First-principles data

crystal & space group & observed & functional & bulk modulus [GPa] \\
\hline
Cd2 S1 Se1 & R$\bar{3}$m & - & PET-MAD-S 1.6 (machine-learned potential) & 73 \\
In1 Li3 & Fm$\bar{3}$m & - & DFT (PBEsol) & 27 \\
Mo & Im$\bar{3}$m & bulk modulus 262 GPa & DFT (PBEsol) & 280 \\
Nb1 O6 Pb2 Sn1 & P4/mmm & - & MACE-MPA-0 (machine-learned potential) & 133 \\
Pb3Ge5 & Cm & - & PET-MAD-S 1.6 (machine-learned potential) & 48 \\
Hf1 N2 Ti1 & Pmmn & - & DFT (PBE) & 258 \\
hcp Al & P6$_{3}$/mmc & Al (face-centred cubic, Fm-3m): bulk modulus 76.9 GPa (literature experiment) & EAM (force field) & 81 \\
Li1 Nb2 O6 Sr1 & Cmmm & - & MACE-MPA-0 (machine-learned potential) & 154 \\